HgMgSe₂ (space group #186) / r²SCAN / volume: 27.9 Å³ per atom
Ta₂PdS₆, ultrathin sheet / GGA-PBE / density of states within about 0.2 eV of the Fermi level: 0.155 states/eV per atom
stannite Cu2HgGeS4 (space group I-42m) / GGA-PBEsol (remark: without LO-TO splitting) / highest zone-center phonon frequency: 367 cm⁻¹
Li8TaO6 (space group R-3) / LDA / volume: 8.3 Å³ per atom
CsCuCl₃ (space group #194) / GGA-PBEsol (remark: doubtful) / density of states within about 0.2 eV of the Fermi level: 0.753 states/eV per atom / spin polarisation near the Fermi level: -91.81 % / largest spin moment on one atom: 0.520 μB [measured: CsCuCl3 (hexagonal, P6122): ordered moment 0.58 μB (for Cu, 4.2 K)]
LiNO₃ (space group #160) / GW (G0W0 from PBEsol) / calculated band gap: 6.24 eV
α-Si3N4 (space group P31c), -2.4% biaxial strain in the (0001) plane / SevenNet-0 (machine-learned potential) / energy relative to the unstrained cell: 17.75 meV/atom / mean in-plane stress, positive in tension: -11.21 GPa
zinc-blende HgSe (space group #216), +2.4% (111) biaxial strain / r²SCAN / lattice constant a: 6.240 Å / density: 7.653 g/cm³ / mean distance to the nearest neighbour: 2.692 Å / shortest distance from Hg to its first shell of neighbours: 2.692 Å / longest distance from Hg to its first shell of neighbours: 2.707 Å / strain normal to the (111) plane: -2.133 % [measured: unstrained HgSe (cubic, F-43m): density 8.21 g/cm³ (298 K); unstrained HgSe (zincblende, F-43m): a = 6.08 Å]
CaMg₂Sb₂ (space group #164), -1.2% uniaxial strain parallel to [1-100] / PBE+D3 / hole mass (harmonic mean over directions): 0.202 m_e / energy relative to the unstrained cell: -0.955 meV/atom / uniaxial stress, positive in tension: -0.818 GPa
SnGeS₄ (space group #82) / LDA (remark: doubtful: it relaxed to a cell whose proportions differ from the given one's by over 8%) / hole mass (harmonic mean over directions): 0.454 m_e
NbWMo₂S₈ (space group #187), at a pressure of 1 GPa / GFN1-xTB (tight binding) / volume: 16.9 Å³ per atom
GeSc2SeTe3, sheet / GGA-PBE (remark: doubtful) / work function: 4.62 eV
A15 Ti₃Ir / PW91 / density of states within about 0.2 eV of the Fermi level: 1.417 states/eV per atom
CaB₆ (space group #221) / GGA-PBEsol / lowest optical phonon at the zone centre (negative if imaginary): 118.6 cm⁻¹
VHf₂NbO₈ (space group #35) / MACE-MPA-0 (machine-learned potential) / lowest optical phonon at the zone centre (negative if imaginary): 69.64 cm⁻¹
AgZn (space group R-3m) / LDA / density of states within about 0.2 eV of the Fermi level: 0.277 states/eV per atom / energy relative to the CsCl type structure: 32.29 meV/atom
Cu2AlGaO4 (space group P-3m1) / r²SCAN / bulk modulus: 182 GPa
MgY4ScRu2 (space group R-3m) / optB88-vdW (remark: doubtful: it includes the strain energy of another functional's geometry) / formation energy: -0.16 eV per atom
Li3Ga (space group Fm-3m) / GGA-PBE / volume: 16.2 Å³ per atom
Cu₂TaNbO₆ (space group #155) / LDA / calculated smallest direct gap: 0.581 eV
Rb3VF8 (space group P63mc) / r²SCAN / largest spin moment on one atom: 0.000 μB
Ga₂TeSe (space group #187), +2% uniaxial strain parallel to [11-20] / PBE+D3(BJ) / volume: 27.5 Å³ per atom
CuC₂N₂S₂ (space group #2) / PBE+D3(BJ) / volume: 16.8 Å³ per atom [measured: volume 17.25 Å³/atom (300 K, diffraction)]
Sb₂SeTe₂, ultrathin sheet, +3% in-plane biaxial strain / GGA-PBEsol / calculated smallest direct gap: 0.798 eV
InGaP2 (space group P3m1), on the lattice of InGaAs2 / MACE-MPA-0 (machine-learned potential) (remark: without LO-TO splitting) / highest zone-center phonon frequency: 294 cm⁻¹ [measured: unstrained InGaP2 (alloy, F-43m): highest zone-centre phonon 372 cm⁻¹ (infrared transmission)]
KSn₄P₃O₁₂ (space group #161), +1.2% (0001) biaxial strain / GGA-PBE / volume: 18.9 Å³ per atom [measured: unstrained KSn4P3O12 (R3c): volume 16.74 Å³/atom (293 K, diffraction)]
Ga₃As₂N₅ (space group #119) / GGA-PBEsol / density of states within about 0.2 eV of the Fermi level: 0.339 states/eV per atom
fcc Ni / SCAN / net magnetic moment: 0.75 μB per atom [measured: saturation moment per atom 0.6 μB (fcc)]
O3-type NaCrS₂ (space group #166) / r²SCAN (remark: without LO-TO splitting) / highest zone-center phonon frequency: 343 cm⁻¹
InTe, sheet, +1% biaxial strain in its plane / PET-OMAD-S (machine-learned potential) / lowest optical phonon at the zone centre (negative if imaginary): 29.34 cm⁻¹
SnSiO₄ (space group #3) / PW91 (remark: doubtful: it includes the strain energy of another functional's geometry) / formation energy: -2.12 eV per atom
MgZnTe₂ (space group #115), +2.4% (110) biaxial strain / HSE06@PBE / calculated band gap: 2.08 eV